Simulation summary

Mn<sub>2</sub>Co<sub>2</sub>Zn [R-3m, no. 166] by r2SCAN → volume per atom 12.7 Å³/atom
Ac<sub>4</sub>Te<sub>5</sub>Se [P2<sub>1</sub>/m, no. 11] by r²SCAN+rVV10 → volume per atom 36.7 Å³/atom
alpha-VIr by r2SCAN → volume per atom 13.6 Å³/atom [expt.: volume 13.67 Å³/atom (diffraction)]
KAg<sub>2</sub>Bi [Cmmm, no. 65] by r2SCAN → volume per atom 34.2 Å³/atom
BaSn(SO<sub>4</sub>)<sub>2</sub> [C2, no. 5] by PBE → volume per atom 15.6 Å³/atom
BaIn<sub>2</sub>As<sub>2</sub> [R-3m, no. 166] by r2SCAN → volume per atom 30.4 Å³/atom
Ba2TeSe3 [Pc] by r²SCAN+rVV10 → volume per atom 34.8 Å³/atom
CsCu<sub>2</sub>As [Fd-3m, no. 227] by r²SCAN+rVV10 → volume per atom 33.8 Å³/atom
Er<sub>4</sub>Y<sub>3</sub>Ir<sub>2</sub>Po<sub>2</sub>F<sub>2</sub> [Imm2, no. 44] by r2SCAN → volume per atom 23.6 Å³/atom
CsK<sub>2</sub>Au<sub>3</sub>Bi<sub>2</sub> [P6<sub>3</sub>/mmc, no. 194] by r²SCAN+rVV10 → volume per atom 33.4 Å³/atom
TlAgCdSe<sub>2</sub> [I-4m2, no. 119] by r²SCAN+rVV10 → volume per atom 25.4 Å³/atom
BiCoO(AsO4) [P-1] by r²SCAN+U → volume per atom 13.4 Å³/atom
KLiNiSe<sub>2</sub> [I-4m2, no. 119] by r²SCAN+rVV10 → volume per atom 21.6 Å³/atom
AgSbCl6 [R-3] by PBE → volume per atom 27.9 Å³/atom
Cs<sub>3</sub>Sr<sub>2</sub>Cl<sub>7</sub> [I4/mmm, no. 139] by r²SCAN0 → volume per atom 37.9 Å³/atom
Mn<sub>2</sub>OBr<sub>2</sub> [Fddd, no. 70] by r2SCAN → volume per atom 19.7 Å³/atom